Calculated properties

When CaLaO6TaZn (space group Cm) is calculated with SevenNet-0+D3(BJ) (machine-learned potential) (remark: without LO-TO splitting), the highest zone-center phonon is 768 cm⁻¹.

When Au3KNa2PSb (space group R3m) is calculated with LDA (remark: without LO-TO splitting), the highest zone-center phonon is 338 cm⁻¹.

We ran HSE06 on Ge4PdPt3Zr4 (space group P-43m) (remark: without LO-TO splitting) and found that its highest zone-center phonon is 246 cm⁻¹.

We ran PBEsol on MoGeO2 (space group C2/m) (remark: doubtful: it relaxed to a cell whose proportions differ from the given one's by over 8%; without LO-TO splitting) and found that its highest zone-center phonon is 599 cm⁻¹.

We ran Stillinger-Weber (force field) on Cd4SSe2Te (space group P3m1) (remark: without LO-TO splitting) and found that its highest zone-center phonon is 351 cm⁻¹.

When Au3Cu (space group Pm-3m) (uniaxially strained by -4.5% along [111]) is calculated with PBEsol (remark: without LO-TO splitting), the highest zone-center phonon is 181 cm⁻¹.

We ran PBEsol on CCrHf (space group P3m1) (remark: without LO-TO splitting) and found that its highest zone-center phonon is 617 cm⁻¹.

We ran r2SCAN on CCa6Mg2 (space group Fm-3m) (remark: without LO-TO splitting) and found that its highest zone-center phonon is 393 cm⁻¹.

When Al2FeIn (space group I4/mmm) is calculated with SevenNet-0 (machine-learned potential) (remark: without LO-TO splitting), the highest zone-center phonon is 275 cm⁻¹.

We ran PET-OMAD-S (machine-learned potential) on NaIn3P2Te2 (space group P-4m2) (remark: without LO-TO splitting) and found that its highest zone-center phonon is 304 cm⁻¹.

We ran rVV10 on VPb2I6 (space group C2/m) (remark: without LO-TO splitting) and found that its highest zone-center phonon is 179 cm⁻¹.

When MgS (space group R3m) is calculated with r2SCAN+D4 (remark: without LO-TO splitting), the highest zone-center phonon is 382 cm⁻¹. Experimentally, MgS (Fm-3m) has a highest zone-centre phonon of 240 cm⁻¹ (infrared spectroscopy).

We ran r2SCAN+D4 on CdO2Sr (space group P3121) (remark: without LO-TO splitting) and found that its highest zone-center phonon is 544 cm⁻¹.

We ran r2SCAN on RbSc2Cl7 (space group Cmmm) (+3% biaxial strain in the (001) plane, other dimensions held) (remark: without LO-TO splitting) and found that its highest zone-center phonon is 273 cm⁻¹.

We ran MACE-MPA-0 (machine-learned potential) on RbNaCdO2 (space group C2/m) (remark: without LO-TO splitting) and found that its highest zone-center phonon is 432 cm⁻¹.

We ran PBEsol on AlGa3N2As2 (space group P3m1) (remark: without LO-TO splitting) and found that its highest zone-center phonon is 602 cm⁻¹.